{"compound": "TeOF2", "space_group": "Pca21", "method": "PET-OMAD-S+D3(BJ) (machine-learned potential)", "volume [Å³/atom]": 15, "observed": "TeOF2 (P21): volume 15.07 Å³/atom (diffraction)"}
{"compound": "TiWNiAl", "space_group": "F-43m", "method": "optPBE-vdW", "volume [Å³/atom]": 15}
{"compound": "LuScAu2O6", "space_group": "P2/m", "system": "+3% biaxial strain in the (100) plane", "method": "HISS", "volume [Å³/atom]": 14}
{"compound": "Y2ZnSi2", "space_group": "No. 71", "method": "HSE12s", "volume [Å³/atom]": 20}
{"compound": "SeO2", "space_group": "Pmc21", "system": "+3% uniaxial strain along [010]", "method": "r²SCAN+D3(BJ)", "volume [Å³/atom]": 14, "observed": "unstrained SeO2 (P42/mbc): volume 14.65 Å³/atom (173 K, diffraction)"}
{"compound": "sphalerite zinc telluride", "system": "(001)-plane biaxial strain: -0.5%", "method": "r²SCAN+D3(BJ)+SOC", "volume [Å³/atom]": 28, "observed": "unstrained ZnTe (F-43m): volume 28.22 Å³/atom (diffraction)"}
{"compound": "HfTi2Au2NiAl3", "space_group": "Amm2", "method": "HSE06", "volume [Å³/atom]": 16}
{"compound": "V2Al2Zn", "space_group": "No. 2", "method": "HISS", "remark": "doubtful: it relaxed to a cell whose proportions differ from the given one's by over 8%", "volume [Å³/atom]": 14}